| formula | symmetry | method | remark | result | expt. |
|---|---|---|---|---|---|
| CoNbSe2 | P21/c | r2SCAN+rVV10 | - | largest atomic moment 1.28 μB; magnetisation 0.00 T; size of the spin polarisation at Fermi level 0.0 %; lead of parallel spins over the best other order -25 meV per magnetic atom | - |
| AgMnSbBr6 | P312, No. 149 | r2SCAN+U+rVV10 | - | largest atomic moment 4.55 μB; magnetisation 0.00 T; lead of parallel spins over the best other order -1 meV per magnetic atom | - |
| ScMnGe | P-62m, No. 189 | r2SCAN | - | largest atomic moment 3.55 μB; magnetisation 0.00 T; size of the spin polarisation at Fermi level 0.0 %; lead of parallel spins over the best other order -54 meV per magnetic atom | - |
| Eu4N2HBr | R-3m, No. 166 | r2SCAN | the magnetic order is undecided | largest atomic moment 6.65 μB; magnetisation 2.06 T; size of the spin polarisation at Fermi level 100 %; lead of parallel spins over the best other order 1 meV per magnetic atom | - |
| Fe2NiIrPt | Cm, No. 8 | r2SCAN | - | largest atomic moment 3.20 μB; magnetisation 1.40 T; size of the spin polarisation at Fermi level 22 %; lead of parallel spins over the best other order 29 meV per magnetic atom | - |
| Mn2ScO5(OH) | Cm, No. 8 | r2SCAN+rVV10 | - | largest atomic moment 2.39 μB; magnetisation 0.00 T; lead of parallel spins over the best other order -21 meV per magnetic atom | - |
| cubic perovskite BaRuO3 | - | r2SCAN | - | largest atomic moment 1.20 μB; magnetisation 0.39 T; size of the spin polarisation at Fermi level 60 % | saturation moment per atom 0.16 μB (3C cubic perovskite) |
| Fe6GeSi | P4/mmm | r2SCAN | - | largest atomic moment 2.71 μB; magnetisation 1.78 T; size of the spin polarisation at Fermi level 36 %; lead of parallel spins over the best other order 49 meV per magnetic atom | - |
| half-Heusler TiIrSn | - | PBE | - | largest atomic moment 0.19 μB; magnetisation 0.07 T; size of the spin polarisation at Fermi level 8 %; lead of parallel spins over the best other order 0.5 meV per magnetic atom | - |
| TcMnSb | Cm | r2SCAN | - | largest atomic moment 3.90 μB; magnetisation 0.00 T; size of the spin polarisation at Fermi level 0.0 %; lead of parallel spins over the best other order -405.7 meV per magnetic atom | - |
| CoVO(PO4) | C2/c, No. 15 | r2SCAN+rVV10 | - | largest atomic moment 2.55 μB; magnetisation 0.13 T; lead of parallel spins over the best other order -28 meV per magnetic atom | - |
| Ag5Fe3Al2S10 | Pm | r2SCAN+rVV10 | - | largest atomic moment 3.42 μB; magnetisation 0.00 T; lead of parallel spins over the best other order -427 meV per magnetic atom | - |